DFT results

DFT (PBEsol) gives HfPtSi (Pnma) (+3.6% biaxial strain parallel to (001)) a volume of 16.5 Å³ per atom. When unstrained HfPtSi (Pnma) is measured, the volume is 15.91 Å³/atom (diffraction).
GFN1-xTB (tight binding) predicts that fcc Pt has a volume of 17.3 Å³ per atom. As measured, Pt (Fm-3m) has a volume of 15.09 Å³/atom (diffraction).
DFT (PBE) gives NbVAsP (Imm2) a volume of 15.7 Å³ per atom.
DFT (PBE) predicts that TaNb3P4 (P1) (P1 order with 50% unlike pairs) has a volume of 15.9 Å³ per atom.
PET-OMat-S (machine-learned potential) predicts that face-centered cubic Ag has a volume of 17.9 Å³ per atom. In the lab, Ag (Fm-3m) shows a volume of 16.87 Å³/atom (diffraction).
DFT (PBE) predicts that Sr2H3I (P-3m1) has a volume of 20.1 Å³ per atom.
DFT-LDA predicts that MgSiN2 (R3m) (-1.5% biaxial strain in the (0001) plane) has a volume of 10.3 Å³ per atom.
r2SCAN meta-GGA gives Ag2NiSn (Pm) (+2.25% biaxial strain in the (001) plane) a volume of 17.1 Å³ per atom.
revPBE gives L21 FeCo2Ge a volume of 12.0 Å³ per atom.
SevenNet-0 (machine-learned potential) predicts that Ti3VO8 (C2/m) (+3% uniaxial strain along [010]) has a volume of 10.7 Å³ per atom.
PET-OMat-S (machine-learned potential) predicts that Li2Cr3SeO8 (R-3m) has a volume of 10.8 Å³ per atom.
DFT-LDA gives Cu2PbO2 (C2/c) a volume of 13.9 Å³ per atom. Measurements on it find a volume of 15.08 Å³/atom (diffraction).
DFT (PBE) gives Cu3AsS4 (Pmn21) (-1.6% biaxial strain parallel to (001)) a volume of 18.3 Å³ per atom. As measured, unstrained Cu3AsS4 (Pmn21) has a volume of 18.37 Å³/atom (diffraction).
PBE+D3(BJ) gives NaLi7O4 (P-43m) a volume of 8.7 Å³ per atom.
r2SCAN meta-GGA gives Mg2SnSiO6 (R3) a volume of 9.9 Å³ per atom.
r2SCAN meta-GGA predicts that GeO2 (I41/amd) has a volume of 10.5 Å³ per atom. In the lab, GeO2 (P42/mnm) shows a volume of 9.23 Å³/atom (diffraction).
PET-OMAD-S (machine-learned potential) predicts that CoB (Pnma) (-1% uniaxial strain along [100]) has a volume of 7.5 Å³ per atom. Experimentally, unstrained CoB (Pnma) has a volume of 7.86 Å³/atom (diffraction).
DFT-LDA predicts that BiBr3 (P6322) has a volume of 31.7 Å³ per atom. Measurements on BiBr3 (C2/m) find a volume of 36.37 Å³/atom (diffraction).
DFT (PBE) gives TaVB2 (R-3m) a volume of 11.0 Å³ per atom.
PET-MAD-S 1.6 (machine-learned potential) predicts that AuPbO2 (P63/mmc) (+1.6% strain applied along the [0001] axis) has a volume of 18.1 Å³ per atom.
DFT (PBE) gives HfZr2NbO8 (Pmm2) (-0.8% uniaxial strain along [001]) a volume of 11.2 Å³ per atom.
MACE-MPA-0+D3(BJ) (machine-learned potential) gives marcasite-type RuP2 (+2% strain applied along the [100] axis) a volume of 14.4 Å³ per atom. In the lab, unstrained RuP2 (Pnnm) shows a volume of 14.42 Å³/atom (diffraction).
PET-OMat-S (machine-learned potential) gives Co3Ir (P4/mmm) a volume of 11.9 Å³ per atom.
PBE+D3(BJ) predicts that CaSrGe2O6 (P4/mmm) has a volume of 11.1 Å³ per atom.
AM05 predicts that Rb (Im-3m) has a volume of 91.4 Å³ per atom. Experiment gives it a volume of 88.23 Å³/atom (77 K, diffraction).
PET-OMat-S (machine-learned potential) gives YSc2N3 (P21/m) a volume of 12.6 Å³ per atom.
PET-OMat-S (machine-learned potential) predicts that SnO2 (Pbca) has a volume of 13.2 Å³ per atom. In the lab, SnO2 (P42/mnm) shows a volume of 11.97 Å³/atom (diffraction).
DFT (PBE) predicts that La3Ni4Sn4 (Immm) has a volume of 22.9 Å³ per atom.
PET-OMat-S (machine-learned potential) gives HfTi2VN4 (P2/m) a volume of 10.0 Å³ per atom.
r2SCAN meta-GGA predicts that ScNbO4 (Cmmm) has a volume of 11.9 Å³ per atom.
r2SCAN meta-GGA gives ScGaAl2P4 (P4/mmm) (+3% biaxial strain parallel to (001)) a volume of 17.7 Å³ per atom.
DFT (PBEsol) predicts that Ni2GeSi (Pmc21) (-1% strain applied along the [010] axis) has a volume of 12.4 Å³ per atom.